Simulation summary

HSE gives SnSrF6 in No. 225 (remark: without LO-TO splitting) a highest zone-center phonon frequency of 617 cm⁻¹.
r²SCAN gives MnVRb2F6 in No. 225 (remark: without LO-TO splitting) a highest zone-center phonon frequency of 496 cm⁻¹.
rev-vdW-DF2 gives CoS in No. 216 (remark: without LO-TO splitting) a highest zone-center phonon frequency of 400 cm⁻¹.
rev-vdW-DF2 gives skippenite (Bi2Se2Te) in R-3m (remark: without LO-TO splitting) a highest zone-center phonon frequency of 163 cm⁻¹. Experimentally, it has a highest zone-centre phonon of 159 cm⁻¹ (rhombohedral tetradymite-type, 300 K, polarised micro-Raman).
GGA-PBEsol predicts that ScGdO2 in No. 166 (under 12 GPa) (remark: without LO-TO splitting) has a highest zone-center phonon frequency of 677 cm⁻¹.
r²SCAN gives Li2GeI4 in No. 12 (remark: without LO-TO splitting) a highest zone-center phonon frequency of 252 cm⁻¹.
DFT-LDA predicts that In2Ba3O5Se in No. 123 (remark: without LO-TO splitting) has a highest zone-center phonon frequency of 712 cm⁻¹.
GGA-PBEsol predicts that TaLaO4 in No. 12 (remark: without LO-TO splitting) has a highest zone-center phonon frequency of 802 cm⁻¹. In the lab, TaLaO4 (P21/c) shows a highest zone-centre phonon of 832 cm⁻¹ (polycrystal, 97.5% dense, infrared reflectivity fit).
GFN1-xTB (tight binding) gives TiPt2S2Se4 in P3m1 (remark: doubtful: it relaxed to a cell whose proportions differ from the given one's by over 8%; without LO-TO splitting) a highest zone-center phonon frequency of 272 cm⁻¹.
r²SCAN predicts that CuLiZr4 in No. 65 (remark: without LO-TO splitting) has a highest zone-center phonon frequency of 410 cm⁻¹.
PET-MAD-S 1.6 (machine-learned potential) predicts that Rh2PdGa in I4/mmm (remark: without LO-TO splitting) has a highest zone-center phonon frequency of 240 cm⁻¹.
PET-OMAD-S (machine-learned potential) predicts that Ru2HfSi in No. 225 (remark: without LO-TO splitting) has a highest zone-center phonon frequency of 257 cm⁻¹.
PET-OMat-S (machine-learned potential) gives AgCoB in P4/nmm (remark: without LO-TO splitting) a highest zone-center phonon frequency of 550 cm⁻¹.
r²SCAN gives TaRb2Cl3F in No. 71 (remark: without LO-TO splitting) a highest zone-center phonon frequency of 392 cm⁻¹.
Stillinger-Weber (force field) gives Zn2Hg2STe3 in No. 6 (remark: without LO-TO splitting) a highest zone-center phonon frequency of 393 cm⁻¹.
GGA-PBEsol predicts that Zr3N in No. 182 (remark: without LO-TO splitting) has a highest zone-center phonon frequency of 511 cm⁻¹.
CHGNet 0.3.0+D3(BJ) (machine-learned potential) predicts that CdMgS2 in No. 156 (uniaxial strain ∥ [1-100]: -3%) (remark: without LO-TO splitting) has a highest zone-center phonon frequency of 269 cm⁻¹.
SevenNet-l3i5 (machine-learned potential) gives CrWTiC3 in No. 156 (remark: without LO-TO splitting) a highest zone-center phonon frequency of 743 cm⁻¹.
HSE03+SOC gives CuSr2LiO4 in No. 123 (in the LiSr2AgO4 lattice) (remark: without LO-TO splitting) a highest zone-center phonon frequency of 560 cm⁻¹.
GGA-PBEsol predicts that ZnAg3La4 in No. 123 (under 8 GPa) (remark: without LO-TO splitting) has a highest zone-center phonon frequency of 148 cm⁻¹.
PET-OMAD-S (machine-learned potential) predicts that MgZrRu4 in F-43m (remark: without LO-TO splitting) has a highest zone-center phonon frequency of 302 cm⁻¹.
GGA-PBEsol gives MnPt in No. 221 (remark: not the ground state; without LO-TO splitting) a highest zone-center phonon frequency of 206 cm⁻¹.
SevenNet-l3i5 (machine-learned potential) predicts that Al2CuNi in No. 156 (remark: without LO-TO splitting) has a highest zone-center phonon frequency of 327 cm⁻¹.
PET-OMat-S (machine-learned potential) predicts that NiCoNbSi2 in No. 119 (remark: without LO-TO splitting) has a highest zone-center phonon frequency of 530 cm⁻¹.
optPBE-vdW gives CuCsSe in No. 63 (+2.4% axial strain along [100] at fixed cross-section) (remark: without LO-TO splitting) a highest zone-center phonon frequency of 309 cm⁻¹.
MACE-MPA-0 (machine-learned potential) predicts that Al4CuTi in No. 123 (remark: without LO-TO splitting) has a highest zone-center phonon frequency of 284 cm⁻¹.
r²SCAN gives Zn3HgS2Te2 in No. 160 (remark: without LO-TO splitting) a highest zone-center phonon frequency of 326 cm⁻¹.
r²SCAN predicts that InCu4Lu in No. 216 ((001) in-plane biaxial strain of +2.4%) (remark: without LO-TO splitting) has a highest zone-center phonon frequency of 266 cm⁻¹.
rVV10 gives WCl6 in R-3 (remark: without LO-TO splitting) a highest zone-center phonon frequency of 386 cm⁻¹. Experiment gives WCl6 (R-3) a highest zone-centre phonon of 409 cm⁻¹ (powder, 295 K, FT-Raman).
GGA-PBEsol gives L10 CuAu (uniaxial strain ∥ [110]: +2%) (remark: without LO-TO splitting) a highest zone-center phonon frequency of 203 cm⁻¹.
r²SCAN+D3(BJ) predicts that ZrHfSe2Te2 in No. 8 (remark: without LO-TO splitting) has a highest zone-center phonon frequency of 228 cm⁻¹.
r²SCAN gives Zn2Ge2P2SbAs in No. 1 ((001) in-plane biaxial strain of +1.6%) (remark: without LO-TO splitting) a highest zone-center phonon frequency of 358 cm⁻¹.